Crystal; Symmetry; Case; Method; Remark; Result; experimental value
TiTaNb2N4; P3m1; -; r2SCAN meta-GGA; -; density of states within about 0.2 eV of the Fermi energy 0.331 states/eV per atom; -
TaSbO5; Pm; -; GLLB-SC; -; electron effective mass m* 0.53 m0; -
W6Ir5Pt; Pmm2, No. 25; -; DFT (PBEsol); -; density of states within about 0.4 eV of the Fermi energy 0.564 states/eV per atom; -
LiNi3F7; C2/c, No. 15; -; r2SCAN meta-GGA; -; magnetization M 0.0 Bohr magnetons per atom; -
GaAlNAs; P3m1; -; MACE-MPA-0 (machine-learned potential); -; formation energy per atom -0.4 eV/atom; -
ZnHgSSe; Pmm2, No. 25; (001) in-plane biaxial strain of +3%; GW (G₀W₀@PBE); -; theoretical energy band gap 0.7 eV; -
Nb2S3Se; P3m1, No. 156; pressure: 1.5 GPa; MS2; -; density of states within about 0.2 eV of the Fermi energy 0.858 states/eV per atom; -
CuNiS2; P-6m2, No. 187; -; DFT (PBE); -; "density of states within about 0.4 eV of the Fermi energy 0.775 states/eV per atom; spin polarization near the Fermi level -4.91 %; maximum local spin moment 0.223 Bohr magnetons"; -
rutile (titanium dioxide); -; (001) in-plane biaxial strain of +0.5%; GFN1-xTB (tight binding); -; volume per atom 9 A^3/atom; unstrained TiO2 (P42/mnm): volume = 10.41 Å³/atom (diffraction)
Li7Co3Mn2O12; C2/m, No. 12; -; r2SCAN meta-GGA; -; magnetization M 0.2 Bohr magnetons per atom; -
vanadyl molybdate (VMoO5); I4mm, No. 107; -; LAK; doubtful: it includes the strain energy of another functional's geometry; formation energy per atom -2.2 eV/atom; -
Li3VO4; Pmn21; -; DFT (PBEsol); doubtful; theoretical energy band gap 4.1 eV; optical gap = 3.87 eV (single crystal, UV-visible transmission edge)
Zr2VWMn4; R-3m, No. 166; -; r2SCAN meta-GGA; doubtful: it includes the strain energy of another functional's geometry; formation energy per atom 0.1 eV/atom; -
AlCo; Pm-3m, No. 221; in the unit cell of SiCo; DFT (PBEsol); doubtful; mean carrier speed at the Fermi energy 3.156 10⁵ m/s; -
HfTaW4; F-43m; on the lattice of HfZrW4; r2SCAN meta-GGA; -; density of states within about 0.2 eV of the Fermi energy 0.425 states/eV per atom; -
Hf2ZrC2N; P-3m1, No. 164; in the unit cell of Hf2TaC2N; DFT (PBEsol); -; "average nearest-neighbor distance 2.236 angstrom; mean distance between the zirconium site and the 6 closest atoms 2.294 angstrom"; -
Ta3Al5; Pmmm, No. 47; -; PET-OMAD-S (machine-learned potential); without LO-TO splitting; highest optical phonon frequency at Γ 357 cm⁻¹; -
Al3B4N7; Cm, No. 8; pressure: 6 GPa; HSE06@PBE; -; theoretical energy band gap 3.6 eV; -
MgZnSe2; P63mc; P3m1 order with 50% unlike pairs; DFT-LDA; doubtful: it includes the strain energy of another functional's geometry; configurational energy relative to the ordered P3m1 structure containing 25% unlike pairs 4.761 meV/atom; -
Bi3Sb; Cm; -; AM05; doubtful; density of states within about 0.2 eV of the Fermi energy 0.084 states/eV per atom; -
zirconium disulfide (ZrS2); -; two-dimensional (2D) nanosheet, uniaxial strain of -1.5% parallel to the shortest primitive vector; DFT-LDA; -; E_vac − E_CBM 5.6 eV; -
Te2V2O9; Fdd2, No. 43; (001) in-plane biaxial strain of +3%; r2SCAN meta-GGA; doubtful; hole effective mass (harmonic mean over directions) 2.622 m0; -
hcp aluminum; -; -; DFT (PBE); without LO-TO splitting; highest optical phonon frequency at Γ 309 cm⁻¹; -
NbOs2Al; Fm-3m; -; DFT (PBE); -; density of states within about 0.2 eV of the Fermi energy 0.093 states/eV per atom; -
YScN2; P4/mmm; -; r2SCAN meta-GGA; -; "second-order elastic constant C33 372.4 GPa; second-order elastic constant C44 148.6 GPa; VRH Poisson's ratio 0.195; speed of sound (longitudinal, polycrystalline) 8.575 km/s; polycrystalline transverse sound velocity 5.281 km/s; Debye temperature from elastic constants 735.4 K"; -
In4P3As; Cm, No. 8; -; PET-OMAD-S (machine-learned potential); -; "Hill-averaged shear modulus G_H 29.85 GPa; polycrystalline Young's modulus (Hill) 77.20 GPa"; -
ZrVMn; Imma, No. 74; in the unit cell of ZrNbMn; DFT (PBEsol); doubtful; "density of states within about 0.2 eV of the Fermi energy 0.875 states/eV per atom; spin polarization near the Fermi level 18.86 %; maximum local spin moment 1.662 Bohr magnetons"; -
Na3MnO3; P2_1/c, No. 14; -; PBE+U; -; formation energy per atom -1.8 eV/atom; -
ThCr2Si2-type SrPd2Sb2; -; (001) in-plane biaxial strain of +0.75%; DFT (PBEsol); -; "density of states within about 0.2 eV of the Fermi energy 0.371 states/eV per atom; strain energy per atom 0.874 meV/atom; mean in-plane stress σ_∥ (positive = tensile) 0.779 GPa"; -
2H-chromium diselenide; -; (0001) in-plane biaxial strain of +2%; DFT-LDA; -; theoretical smallest valence-to-conduction band gap at the same k-point 0.655 eV; CrSe2 (1H (trigonal prismatic) monolayer, P63/mmc): band gap = 0.75 eV (monolayer, film, nanostructure, scanning tunneling spectroscopy)
HfTaFe4; P6_3mc, No. 186; -; DFT (PBE); -; "density of states within about 0.4 eV of the Fermi energy 1.122 states/eV per atom; spin polarization near the Fermi level -11.17 %; maximum local spin moment 1.615 Bohr magnetons"; -
GeSiO4; R-3m, No. 166; -; DFT (PBE); -; formation energy per atom -2.1 eV/atom; -